Benchmark for rosiaite-type MnSb2O6

Lattice constant a. Calculations give 5.205 Å with HSE06 hybrid DFT and 5.216 Å with r2SCAN meta-GGA. Measurements give 5.207 Å (298 K, diffraction).

Volume. Calculations give 12.06 Å³/atom with r2SCAN+U+rVV10, 11.86 Å³/atom with N12, 12.21 Å³/atom with HSE06 hybrid DFT, 11.67 Å³/atom with DFT-LDA, 12.59 Å³/atom with DFT (PBE), 11.99 Å³/atom with r2SCAN+rVV10, 12.21 Å³/atom with r2SCAN+U, 12.08 Å³/atom with DFT (PBEsol), 12.15 Å³/atom with r2SCAN meta-GGA, 12.67 Å³/atom with rMS-RPBEl, 12.06 Å³/atom with r2SCANh, 12.74 Å³/atom with PET-OMat-S (machine-learned potential), 12.02 Å³/atom with HISS and 12.72 Å³/atom with SevenNet-l3i5 (machine-learned potential). Measurements give 12.16 Å³/atom (298 K, diffraction).